Relaxed structures from a DFT study of Mo on Si's site in HfSiO4 (I41/amd)

They can include metastable forms and reference structures, such as a clean host or a free molecule. Learned potentials proposed many of the starting structures, and made any amorphous part.

A periodic cell (Hf16MoO64Si15, charge -2, atomic moments summing to 3.4 μB), relaxed in r2SCAN with forces of up to 0.11 eV/Å left:
96
Lattice="6.5812 -6.5812 5.9708 6.5812 6.5812 5.9708 -6.5812 -6.5812 5.9708" pbc="T T T"
O -1.197 -1.591 2.624
O 1.239 -1.623 2.68
Si -0.002 -1.618 3.724
Hf 3.261 1.622 3.812
O 3.359 -0.457 4.136
O 3.309 -2.881 4.173
O -0.008 -2.868 4.782
O -0.1 -0.467 4.867
Hf 0 -4.937 5.226
Si 3.29 -1.647 5.225
O 4.47 -5.037 5.584
O -4.469 -4.836 5.582
O -2.069 -4.929 5.667
O 2.069 -4.945 5.668
O 4.533 1.641 5.67
O 2.097 1.707 5.812
O 2.055 -1.628 6.276
O 4.479 -1.579 6.313
Hf 6.557 -1.677 6.639
Hf 6.604 4.965 6.638
Si -3.318 -4.935 6.726
Si 3.318 -4.939 6.726
Hf -0.019 -1.657 6.694
O 6.884 -6.252 6.768
O 6.28 -3.622 6.769
Si 3.35 1.662 6.787
O 0.002 -6.144 7.111
O -0.002 -3.729 7.111
O 6.571 0.428 7.143
O 6.593 2.861 7.143
O -3.313 -6.175 7.77
O 3.345 -6.134 7.826
O -3.346 -3.74 7.826
O 3.313 -3.698 7.77
O 3.344 0.435 7.848
O 3.386 2.887 7.848
Hf -3.29 -8.227 8.211
Hf 3.319 -8.199 8.208
Si 0.001 -4.937 8.207
Mo 6.581 -4.937 8.21
Hf 3.291 -1.646 8.21
Si 6.581 1.645 8.214
O -1.208 -8.174 8.572
O 1.243 -8.132 8.574
O -1.242 -1.741 8.573
O 1.209 -1.7 8.573
O 7.778 -1.701 8.594
O 5.343 -1.668 8.65
O -1.217 -4.948 9.277
O 1.217 -4.926 9.278
O 5.374 1.646 9.31
O 7.789 1.642 9.31
Si 0.018 -8.168 9.634
Si -0.018 -1.706 9.634
O 7.897 -5.24 9.652
O 5.267 -4.634 9.653
Si 6.583 -1.674 9.694
Hf 9.861 1.624 9.729
Hf 3.301 1.664 9.725
Hf 3.321 -4.913 9.78
O 3.314 -9.415 10.102
O 3.296 -6.999 10.133
O 9.868 -2.875 10.132
O 3.224 -2.834 10.107
O 9.849 -0.458 10.103
O 3.273 -0.411 10.145
O 0.062 -9.421 10.609
O -0.062 -0.453 10.609
O -0.004 -6.986 10.752
O 0.004 -2.888 10.751
O 6.682 -2.825 10.837
O 6.589 -0.425 10.753
Hf -0.001 -11.518 11.134
Si 3.283 -8.22 11.196
Hf -0.001 -4.937 11.195
Si 9.88 -1.654 11.195
Si 3.292 -1.645 11.196
Hf 6.582 -4.937 11.257
O 2.049 -4.933 11.64
O 4.484 -4.999 11.782
O 4.526 -1.664 12.247
O 4.478 -8.25 12.289
O 2.063 -8.232 12.259
O 2.102 -1.714 12.284
O 8.684 -1.623 12.288
O 11.101 -1.642 12.259
Hf 6.602 -1.635 12.664
Si 3.231 -4.955 12.757
O 6.583 -6.176 13.137
O 6.58 -3.697 13.137
O 3.195 -6.179 13.818
O 3.236 -3.729 13.82
Hf 3.263 -8.256 14.183
Si 6.582 -4.937 14.181
O 5.342 -4.935 15.224
O 7.821 -4.938 15.225
